Calculated properties

According to GGA-PBEsol, A15 Ta3Pt has a density of states within about 0.2 eV of the Fermi level of 1.179 states/eV per atom, a shear modulus (Hill average) of 101.4 GPa, a Young's modulus (Hill average) of 266.9 GPa, an elastic constant C11 of 458.5 GPa, an elastic constant C12 of 134.4 GPa and an elastic constant C44 of 73.36 GPa.
According to N12, AuAgCl6 (R-3) (-1% equibiaxial strain in (0001)) has a lowest optical phonon at the zone centre (negative if imaginary) of 71.17 cm⁻¹.
According to MACE-MPA-0+D3(BJ) (machine-learned potential), Cd2HgZn3Se6 (P3m1) has a formation energy of -0.54 eV per atom.
At the HSE level, Ag2B (Fm-3m) shows a density of states within about 0.4 eV of the Fermi level of 0.334 states/eV per atom.
At the HSE06+BSE level, hafnon (HfSiO4) (shear strain of +4.5% between the [110] and [001] directions) shows a binding energy of the lowest direct exciton of 0.965 eV, an energy of the lowest bright exciton of 6.170 eV and a refractive index at 589 nm with excitons of 2.025.
At the GGA-PBEsol level, WZ InP shows a calculated smallest direct gap of 0.658 eV. Measurements on InP (P63mc) find a band gap of 1.42 eV (nanostructure, 300 K, photoluminescence).
According to GGA-PBEsol, ScNi2Si2 (Fmmm) has an elastic Debye temperature of 491.8 K.
According to GGA-PBEsol, ordered Hg0.5Zn0.5Se (P-4m2) (at a pressure of 4.5 GPa) has a volume of 23.9 Å³ per atom.
At the MGGAC level, CaHfV2O8 (I-4m2) shows an electron effective mass of 1.04 electron masses.
According to LDA (VWN), YHfB4 (P6/mmm) has a density of states within about 0.2 eV of the Fermi level of 0.229 states/eV per atom.
According to MACE-MPA-0 (machine-learned potential), MoW3 (P4/mmm) has a volume of 15.9 Å³ per atom.
According to r²SCAN, HgZn5S6 (P3m1) has a hole mass (harmonic mean over directions) of 0.584 m_e.
According to r2SCAN+rVV10, VAu3 (I4/mmm) (remark: not the ground state) has a density of states within about 0.2 eV of the Fermi level of 0.726 states/eV per atom, a mean Fermi velocity of 3.313 10⁵ m/s, a spin polarisation near the Fermi level of 42.70 % and a largest spin moment on one atom of 2.414 μB.
At the rVV10 level, NaAlP2S6 (C2) shows a shear modulus (Hill average) of 17.16 GPa, a Young's modulus (Hill average) of 43.36 GPa, a highest zone-centre vibration of the computed cell of 530.5 cm⁻¹ and a Poisson's ratio (Hill average) of 0.263.
According to r²SCAN, villiaumite (NaF) has a lattice constant a of 4.595 Å, a density of 2.875 g/cm³, a mean distance to the nearest neighbour of 2.297 Å and a mean distance from F to its 6 nearest neighbours of 2.297 Å. Measurements on it find a = 4.58 Å (fcc, 0 K, extrapolated from room temperature to static limit, zero-point motion removed) and a density of 2.79 g/cm³ (293 K).
At the GGA-PBEsol level, CrVO4-type TlPO4 shows a volume of 13.2 Å³ per atom. In the lab, TlPO4 (Cmcm) shows a volume of 12.73 Å³/atom (diffraction).
According to CHGNet 0.3.0 (machine-learned potential), rocksalt ZrC (Fm-3m) (+2% [111] uniaxial strain, lateral dimensions fixed) (remark: without LO-TO splitting) has a highest zone-center phonon of 247 cm⁻¹. In experiments on unstrained ZrC (Fm-3m), the zone-centre TO phonon is 13 THz, or 434 cm⁻¹ (zone-centre optical mode, TO and LO not distinguished).
According to optB88-vdW, HfSeTe (P3m1) (+2% equibiaxial strain in (0001)) has an energy relative to the unstrained cell of 6.625 meV/atom and a mean in-plane stress, positive in tension of 1.983 GPa.
At the WC level, MgLiCuZn (F-43m) shows a formation energy of -0.05 eV per atom.
According to r²SCAN, B4Al3Sb4As3 (R3m) has a density of states within about 0.4 eV of the Fermi level of 0.095 states/eV per atom.
At the r2SCAN+rVV10 level, AgHg2AlTe4 (I-42m) (at 6 GPa) shows a calculated smallest direct gap of 0.886 eV.
According to evGW0@r2SCAN, Cd2SnSiAsSb3 (P1) has a calculated band gap of 0.48 eV.
At the r²SCAN level, Fr2AuCl5 (P4/mmm) (remark: doubtful: it relaxed to a cell whose proportions differ from the given one's by over 8%) shows a calculated band gap of 0.20 eV.
At the r²SCAN level, LiHfIrSn (F-43m) shows a mean lattice thermal conductivity at 300 K of 16.23 W/(m K) and a mean lattice thermal conductivity at 300 K with a single isotope of each element of 17.01 W/(m K).